Within HSE06 with spin-orbit coupling, Ag₈GeS₆ [Pna2₁, orthorhombic] (geometry: r2SCAN) is found to have a calculated min. direct gap of 1.53 eV. Experimentally, Ag8GeS6 (Pna21) has a band gap of 1.39 eV (single crystal, photocurrent quantum yield spectra).
CsCl-type LaAg was studied in SCAN, where its elastic constant C33 equals 83.3 GPa, its elastic constant C44 equals 23.0 GPa and its elastic constant C66 equals 23.0 GPa. Experiment gives it a C44 of 20.9 GPa (270 K, elastic constant measurement).
Within PBE+D3, chalcopyrite manganese germanium phosphide (remark: D3 may have made this false) is found to have a Mn spin magnetic moment ms of 3.23 μB.
Within PET-MAD (a learned potential that was trained on r2SCAN), at its own relaxed structure and not DFT's, Rh₂TiSn [I4/mmm, tetragonal] is found to have a volume per atom of 15.6 Å^3/atom.
Within HSE06+D3, NaYbP₂S₆ [P1̄, triclinic] is found to have a volume per atom of 20.7 Å^3/atom.
Within SCAN, Pb₇Bi₄Se₁₃ [C2/m, monoclinic] is found to have a unit-cell edge length a of 14.162 Å, a unit-cell parameter b of 4.240 Å, a c-axis lattice parameter of 23.780 Å and a β of 96.79 deg. As measured, it has a = 13.991, b = 4.262, c = 23.432 Å (300 K, on the paper's own axes).
Within PBE0, thiospinel CuRh₂S₄ is found to have a volume per atom of 16.8 Å^3/atom. Experimentally, it has a volume of 16.76 Å³/atom (diffraction).
Within rVV10, α-dysprosium sesquisulfide is found to have a ΔHf of -2.17 eV atom⁻¹.
orthorhombic dibarium silicate was studied in rVV10, where its ΔHf equals -3.17 eV atom⁻¹. In the lab, it shows a formation enthalpy of -549.03 kcal/mol (298 K).
wolframite-type indium orthoniobate was studied in HSEsol, where its calculated energy band gap equals 4.91 eV.
NaNO2 [Imm2] was studied in revPBE (remark: the highest polar mode's), where its TO phonon frequency at Γ equals 1300 cm⁻¹.
Within PBE, NbMn2 [P63/mmc] (remark: in its own antiferromagnetic order) is found to have a total magnetic moment per atom of 0.00 Bohr magnetons per atom.
CaMn₂O₄ marokite was studied in r2SCAN+U (remark: in its own antiferromagnetic order), where its total magnetic moment per atom equals 0.00 Bohr magnetons per atom.
Within PBE+D3, rock-salt lanthanum monotelluride [Fm3̄m, cubic] is found to have a K0 of 61 GPa. As measured, it has a bulk modulus of 55 GPa.
Within r2SCANh, rutile chromium(IV) oxide is found to have a ΔHf of -2.12 eV atom⁻¹. As measured, it has a formation enthalpy of -143 kcal/mol.
AlB2-type LuB2 [P6/mmm] was studied in PBE+D3, where its ΔHf equals -0.76 eV atom⁻¹.
Cr2GaC [P63/mmc] was studied in optB86b-vdW (remark: in its own antiferromagnetic order), where its total magnetic moment per atom equals 0.00 Bohr magnetons per atom.
Within AM05, alpha-aluminum oxide hydroxide is found to have a volume per atom of 7.3 Å^3/atom. As measured, AlO(OH) (Pnma) has a volume of 7.38 Å³/atom (diffraction).
carobbiite (potassium fluoride) was studied in PBE+D3, where its static dielectric constant ε0 equals 5.9. In the lab, KF (Fm-3m) shows a static permittivity of 5.46.
Within HSE06, titanium carbosilicide (Ti₃SiC₂) [P6₃/mmc, hexagonal] is found to have a unit-cell edge length a of 3.048 Å and a c-axis lattice parameter of 17.608 Å. As measured, it has a = 3.07, c = 17.67 Å.
B2 ScIr was studied in PET-OMat (a learned potential that was trained on PBE), at its own relaxed structure and not DFT's, where its ΔHf equals -1.02 eV atom⁻¹. Experiment gives it a formation enthalpy of -179.4 kJ/mol, or -0.9297 eV/atom (powder, direct synthesis calorimetry).
perovskite neodymium scandium oxide was studied in HSE06, where its electronic contribution to the dielectric constant equals 4.24.
1T-vanadium(IV) selenide was studied in r2SCAN+D4, where its volume per atom equals 20.8 Å^3/atom.
Within r2SCAN0, galena (lead sulphide) [Fm3̄m, cubic] is found to have a volume per atom of 26.4 Å^3/atom. When it is measured, the volume is 25.91 Å³/atom (150 K, diffraction).
monoclinic caesium dihydrogen phosphate [P2₁/m, monoclinic] was studied in r2SCAN0, where its elastic constant C33 equals 37.2 GPa, its elastic constant C44 equals 11.0 GPa and its elastic constant C66 equals 8.8 GPa.
monoclinic hafnium dioxide was studied in r2SCAN, where its ΔHf equals -3.87 eV atom⁻¹. As measured, it has a formation enthalpy of -1144.7 kJ/mol (monoclinic, 298 K).
Within r2SCAN0, Na₂In₂SiS₆ [Cc, monoclinic] is found to have a unit-cell edge length a of 11.977 Å, a unit-cell parameter b of 7.884 Å, a c-axis lattice parameter of 12.271 Å and a β of 108.23 deg.
Ga₄SnS₇ [Pc, monoclinic] (geometry: r2SCAN) was studied in DD-RSH-CAM with spin-orbit coupling, where its calculated min. direct gap equals 4.00 eV. As measured, it has a band gap of 3.1 eV (monoclinic).
Within BEEF-vdW, millerite (NiS) [R3m] is found to have a Ni spin magnetic moment ms of 0.00 μB. In the lab, NiS (P63/mmc) shows an ordered moment of 1.66 μB (for Ni, 4.2 K, neutron powder diffraction).
jadarite NaLiHSiB₃O₈ was studied in optB86b-vdW, where its calculated min. direct gap equals 5.38 eV.
Within QSGW with the vertex, chalcopyrite ZnGeP2 [I-42d] (on the r2SCAN structure) is found to have a calculated energy band gap of 2.08 eV. In experiments on it, the band gap is 2.0 eV (single crystal, absorption edge and electroreflectance).
silver monoiodide (AgI) [F4̄3m, cubic] (at the r2SCAN+rVV10 geometry) was studied in PBEsol (remark: on the structure from r²SCAN+rVV10), where its electronic contribution to the dielectric constant equals 5.47. When it is measured, the electronic permittivity is 4.9 (zincblende).